Simulation summary

DFT (LDA) gives beta-GaN (at 10 gigapascals) a volume per atom of 10.6 A^3/atom. Experiment gives GaN (P63mc) at ambient pressure a volume of 11.52 Å³/atom (diffraction).

PBE+D3(BJ) gives Re1 S1 Se1 (space group P6₃mc) a volume per atom of 17.9 A^3/atom.